First-principles data

* magnesium selenide (MgSe) (R3m), under uniaxial strain of -1.6% in the [1-100] direction: HSE12 calculated minimum direct band gap 3.969 eV [measured: unstrained MgSe (zincblende, F-43m): band gap 4.0 eV]
* LaLuPS (R3m): PBEsol elastic Debye temperature θ_D 327.6 K
* β-MoGe2 (I4/mmm), +1.5% shear strain between [001] and [100]: r2SCAN+D3(BJ)-ATM density of states within about 0.2 eV of the Fermi energy 0.153 states/eV per atom, mean Fermi speed 4.310 10⁵ m/s, E_strained − E_unstrained 1.763 meV atom⁻¹, τ 2.518 GPa
* GaAlB2N4 (R3m), -1% biaxial strain in the (0001) plane: r2SCAN atomic volume 8.3 Å³/atom
* BaF₆Si (Fm-3m): PBEsol ΔH_f -3.54 eV atom⁻¹ [measured: BaF6Si (R-3m): formation enthalpy -2952 kJ/mol, or -3.825 eV/atom (standard-value table reproduced from Lange's Handbook)]
* Cs2Na2CdP2 (R-3m): r2SCAN atomic volume 36.2 Å³/atom
* AgAsCdS₄ (I-4): PBEsol atomic volume 21.9 Å³/atom
* Ti4MoWAl6 (C2/m): EAM (force field) elastic Debye temperature θ_D 242.6 K
* Al₂As₂GaP (I-4m2), under uniaxial strain of -1% in the [001] direction: r2SCAN atomic volume 21.9 Å³/atom
* intermetallic Ca₃Sc₂Os (P4/mmm): r2SCAN+SOC atomic volume 28.6 Å³/atom
* SrGeAs2O8 (C2/m): PBEsol orientationally averaged electronic relative permittivity ε_r,∞ 3.398, directionally averaged long-wavelength refractive index 1.843
* Hf₂N₂Se (P6₃/mmc), (0001) plane strained biaxially by -0.75%: PET-OMat-S (machine-learned potential) E_strained − E_unstrained 1.797 meV atom⁻¹, mean in-plane stress σ_∥ (positive = tensile) -2.563 GPa
* yttrium indium selenide (YInSe₂) (Amm2): r2SCAN (remark: without LO-TO splitting) highest phonon wavenumber at q = 0 (without LO–TO splitting) 211 cm-1
* titanium silicide (Ti₂Si₃) (P6₃/mmc): PET-OMat-S (machine-learned potential) elastic tensor component C44 117.2 GPa, Poisson's ratio (Voigt–Reuss–Hill average) 0.279, longitudinal wave speed c_L in a polycrystal 7.147 km s⁻¹, transverse sound velocity v_t of the polycrystalline aggregate 3.958 km s⁻¹, elastic Debye temperature θ_D 515.6 K
* intermetallic Sr₅CaAg₄Zn₂ (C2/m), pressurized to 2 GPa: r2SCAN unit-cell edge length a 10.70 Å, b lattice parameter 7.518 Å, c 8.534 Å, crystallographic density D_x 5.305 g/cm^3, mean nearest-neighbour distance 3.216 Å, minimum first-shell coordination distance d_min of Zn 3.268 Å
* gupeiite (Fe₃Si), -2.4% uniaxial deformation along [001], cell otherwise fixed: HSE06 net spin moment 2.01 μB per atom [measured: unstrained Fe3Si (DO3, Fm-3m): saturation moment per atom 1.2 μB (extrapolated to 0 K)]